Calculated properties

With r2SCAN, we obtain for YCoGe2 in Cmcm a volume of 17.5 Å³/atom.

Calculations on Ba2La2NiAs4 in P21/c with r2SCAN yield a volume of 29.7 Å³/atom.

With r²SCAN+rVV10, we obtain for HfNiAs2 in C2/m a volume of 17.5 Å³/atom.

With r²SCAN+rVV10, we obtain for Pb2F3 in P63/mmc a volume of 19.6 Å³/atom.

With r²SCAN+rVV10, we obtain for MnSb2Se5 in P21/c a volume of 24.8 Å³/atom.

Calculations on Ca3Sc in P4/nmm with r2SCAN yield a volume of 38.2 Å³/atom.

Calculations on MgMn2Pd3 in P2/m with r2SCAN yield a volume of 15.1 Å³/atom.

Calculations on Ca4C3 in P6/mmm with r2SCAN yield a volume of 27.7 Å³/atom.

Calculations on Zr3Cu5 in C2/c with r2SCAN yield a volume of 15.6 Å³/atom.

With r2SCAN, we obtain for AgTiVO5 in I4/mmm a volume of 17.2 Å³/atom.

Calculations on TiMn3RuP4 in Cmcm with r²SCAN+rVV10 yield a volume of 13.5 Å³/atom.

Measurements on TaCo3 (R-3m) find a volume of 12.21 Å³/atom (diffraction). Calculations on TaCo3 in R-3m with r2SCAN yield a volume of 11.8 Å³/atom.

Calculations on NbO(SeO3)F in P212121 with r²SCAN+rVV10 yield a volume of 14.1 Å³/atom.

Calculations on TaAs in P63/mmc with r2SCAN yield a volume of 17.3 Å³/atom.

Calculations on GdY3RuI5 in P42/nnm with r2SCAN yield a volume of 35.1 Å³/atom.

Calculations on Au2Sc2SnS4 in Cm with r²SCAN+rVV10 yield a volume of 20.7 Å³/atom.

Calculations on Mg2Ga2O3 in P-3m1 with r2SCAN yield a volume of 11.7 Å³/atom.

Calculations on Mn4Fe3Sb3 in P-3m1 with r²SCAN+rVV10 yield a volume of 17.6 Å³/atom.

Calculations on Zr2WCrB2N2 in Amm2 with r2SCAN yield a volume of 10.8 Å³/atom.

Calculations on YPtGe in Pnma with LDA yield a volume of 18.5 Å³/atom.

With r²SCAN+rVV10, we obtain for KMgAs in P4/nmm a volume of 26.2 Å³/atom.

With r2SCAN, we obtain for Mn2Al3Si2 in I4/mmm a volume of 12.4 Å³/atom.

With r²SCANh, we obtain for Ba3Sm2O6 in R-3c a volume of 18.6 Å³/atom.

With r2SCAN, we obtain for PbMg2O4 in R3m a volume of 12.0 Å³/atom.